GaGeSiP [No. 9] by r²SCAN+rVV10 => calculated smallest direct band-gap energy E$_{g}$,dir 1.08 eV
gallium tin sulfide GaSnS$_{3}$ [No. 164] by HSE06+D3 => calculated smallest direct band-gap energy E$_{g}$,dir 2.41 eV, crystallographic density D$_{x}$ 4.41 g/cm^3, E$_{hull}$ (compound itself excluded from the hull) 61 meV/atom
MgSiAs$_{2}$ (magnesium silicon arsenide) [No. 33] by HSE => calculated smallest direct band-gap energy E$_{g}$,dir 2.30 eV [measured: MgSiAs2 (I-42d): band gap = 1.83 eV]
SiC [Pbam] by HSE => calculated smallest direct band-gap energy E$_{g}$,dir 3.75 eV, crystallographic density D$_{x}$ 3.18 g/cm^3, E$_{hull}$ (compound itself excluded from the hull) 58 meV/atom [measured: SiC (cubic, F-43m): smallest direct gap = 6.0 eV (300 K); SiC (phase not stated): density = 3.21 g/cm³ (300 K)]
rock-salt magnesium telluride by r²SCAN => calculated smallest direct band-gap energy E$_{g}$,dir 2.85 eV [measured: MgTe (F-43m): band gap = 3.6 eV]
SrCaYInTe$_{4}$ [No. 10] by HSEsol => calculated smallest direct band-gap energy E$_{g}$,dir 1.51 eV, crystallographic density D$_{x}$ 5.23 g/cm^3, E$_{hull}$ (compound itself excluded from the hull) 26 meV/atom
GaAlGe$_{2}$Si$_{4}$Te$_{2}$ [No. 160] by HSE => calculated smallest direct band-gap energy E$_{g}$,dir 1.49 eV
potassium tin antimonide KSnSb [No. 186] by HSE => calculated smallest direct band-gap energy E$_{g}$,dir 0.72 eV, calculated band gap including spin-orbit coupling 0.56 eV [measured: optical gap = 0.54 eV (from a Tauc plot for an indirect gap, at an unstated temperature, by diffuse reflectance)]